Computed values

compound & space group & case & functional & remark & result & experimental value \\
\hline
Hf₄Ta₄TeSe₃ & No. 107 & - & BEEF-vdW & - & formation energy per atom -0.6 eV/atom & - \\
magnesium hafnate & No. 99 & - & r2SCAN & doubtful & directionally averaged hole effective mass (harmonic mean) 1.737 m₀ & - \\
molybdenum(VI) fluoride & No. 62 & +1.5% axial strain in the [001] direction & rev-vdW-DF2 & - & strain energy 0.146 meV per atom; uniaxial stress (+ tensile, − compressive) 0.225 GPa & - \\
Al₆Te₂Se₃S & No. 156 & -1% biaxial strain parallel to (0001) & HSEsol & - & electron effective mass m* 0.45 m₀ & - \\
Gd₃S₂F₄ & No. 139 & - & PBEsol & - & formation energy per atom -3.3 eV/atom & - \\
Pb4SnS4Te & R3m & - & rev-vdW-DF2 & - & atomic volume 28 Å^3/atom & - \\
Ag₂In₂STe₃ & No. 5 & at a pressure of 3 GPa & HSE06 & - & lattice parameter along the a axis 13.55 Å; lattice parameter b 6.303 Å; cell length c 6.194 Å; D_calc 6.016 g cm⁻³; ⟨dNN⟩ 2.585 Å; minimum distance from Ag to its nearest neighbors 2.495 Å & - \\
TaMn₄Al₃ intermetallic & No. 123 & - & HSE06 & doubtful; without LO-TO splitting & highest Γ-point phonon frequency 275 1/cm & - \\
Sc₄IrCu₃ intermetallic & No. 123 & - & vdW-DF-cx & - & atomic volume 16 Å^3/atom & - \\
Mg₃PN₃ & No. 194 & - & PET-OMat-S (machine-learned potential) & - & bulk modulus 89 GPa & - \\
zirconium niobium nitride (Zr₃NbN) & No. 221 & - & PET-OMat-S (machine-learned potential) & - & formation energy per atom -0.7 eV/atom & - \\
WSSe & No. 156 & +0.75% biaxial strain parallel to (0001) & GFN1-xTB (tight binding) & doubtful: it relaxed to a cell whose proportions differ from the given one's by over 8% & electron effective mass m* 0.56 m₀ & - \\
Zr₃Pt₃Ge₂Si & No. 189 & - & PBEsol & - & formation energy per atom -1.1 eV/atom & - \\
Ga₂SiO₅ & No. 62 & - & PBEsol & - & atomic volume 11 Å^3/atom & - \\
V₅CuFe₄ intermetallic & No. 123 & - & r2SCAN & doubtful: it relaxed to a cell whose proportions differ from the given one's by over 8% & density of electronic states g(E) within roughly 0.2 eV on either side of the Fermi level 0.760 states/eV per atom; electron spin polarization in an energy window around EF 0.94 %; isotropic shear modulus μ (Hill approximation) 88.47 GPa; VRH Young's modulus 211.2 GPa; elastic constant C11 216.5 GPa; elastic constant C12 62.54 GPa & - \\
lead mercury zinc sulfide (Pb₂Hg₃ZnS₆) & No. 156 & - & PBEsol & - & D_calc 6.529 g cm⁻³; ⟨dNN⟩ 2.538 Å; lattice parameter along the a axis 4.113 Å; cell length c 22.11 Å; avg. NN distance at the Pb site (4 neighbors) 2.829 Å & - \\
strontium dioxide & No. 15 & +0.75% shear, axes [010] and [001] & PET-OMat-S (machine-learned potential) & - & strain energy 0.078 meV per atom; τ_shear 0.231 GPa & - \\
hexagonal trinickel nitride & - & -2% axial strain in the [112̄0] direction & r2SCAN & - & cell length c 4.279 Å; D_calc 8.231 g cm⁻³; ⟨dNN⟩ 1.860 Å; minimum distance from Ni to its nearest neighbors 1.857 Å; longest Ni bond length in the first coordination shell 1.871 Å; average strain perpendicular to the loading direction 0.744 % & Ni3N (hexagonal, P6322): a = 4.62, c = 4.3 Å (recovered from 20 GPa and 2000 K, electron diffraction); unstrained Ni3N (hexagonal, P6322): density = 7.66 g/cm³ \\
SrPdH6 & R-3m & - & LDA & - & atomic volume 9 Å^3/atom & - \\
Ba₄SbTe₂Cl & No. 139 & - & r²SCAN+rVV10 & doubtful: it includes the strain energy of another functional's geometry & formation energy per atom -2.0 eV/atom & - \\
hexagonal niobium diboride & - & +6.75% shear, axes [11̄00] and [112̄0] & HSE06 & - & calculated band gap 0.0 eV & unstrained NbB2 (P6/mmm): band gap = 0 eV (a metal, no gap) \\
Mo₃Si₅Ge & No. 5 & - & PBEsol & - & isotropic shear modulus μ (Hill approximation) 151.2 GPa; VRH Young's modulus 367.1 GPa; Hill-averaged Poisson ratio 0.214; longitudinal sound velocity vl (polycrystalline) 7.787 km/s; polycrystalline shear wave velocity 4.697 km/s; θD^el 649.6 K & - \\
ordered TlBr₀.₈I₀.₂ & No. 12 & +1.5% biaxial strain parallel to (001) & r2SCAN & - & lattice parameter along the a axis 16.04 Å; lattice parameter b 4.855 Å; cell length c 11.40 Å; D_calc 6.278 g cm⁻³; ⟨dNN⟩ 3.353 Å; minimum distance from Tl to its nearest neighbors 3.318 Å & - \\
CuTa2O6 & P42/mnm & -1.5% uniaxial strain along [110] & r2SCAN & - & average strain perpendicular to the loading direction 0.774 % & - \\
barium titanium tin oxide (Ba₂TiSnO₆) & No. 123 & - & optPBE-vdW & - & atomic volume 14 Å^3/atom & - \\
gallium antimonide (GaSb₅) & No. 15 & at a pressure of 6 GPa & HSE06+D3(BJ) & - & calculated band gap 0.0 eV & - \\
AgAlIBr₃ & No. 1 & - & r2SCAN & - & D_calc 3.929 g cm⁻³; ⟨dNN⟩ 2.423 Å; lattice parameter along the a axis 6.173 Å; lattice parameter b 6.224 Å; cell length c 6.862 Å; mean radius of the first coordination shell around the iodine site 2.551 Å & - \\
tungsten arsenide (W₃As₄) & No. 139 & - & rev-vdW-DF2 & doubtful: it includes the strain energy of another functional's geometry & formation energy per atom 0.2 eV/atom & - \\
RuCoSi & P4/nmm & -1.5% biaxial strain in the (001) plane & PBEsol & - & atomic volume 12 Å^3/atom & - \\
ordered Cd₀.₇₅Hg₀.₂₅Se & No. 6 & -2.4% biaxial strain parallel to (100) & r2SCAN & - & lattice parameter along the a axis 7.259 Å; lattice parameter b 4.251 Å; cell length c 7.351 Å; D_calc 6.251 g cm⁻³; ⟨dNN⟩ 2.637 Å; minimum distance from Se to its nearest neighbors 2.633 Å & - \\
CoRu₈ intermetallic & No. 139 & - & GFN1-xTB (tight binding) & - & isotropic shear modulus μ (Hill approximation) 138.3 GPa; VRH Young's modulus 342.2 GPa; elastic constant C11 415.1 GPa; elastic constant C12 78.38 GPa; elastic constant C13 156.2 GPa; elastic constant C33 342.7 GPa & - \\
indium manganese vanadium fluoride (InMnVF₆) & No. 149 & -3.6% axial strain in the [112̄0] direction & r2SCAN & - & atomic volume 17 Å^3/atom & - \\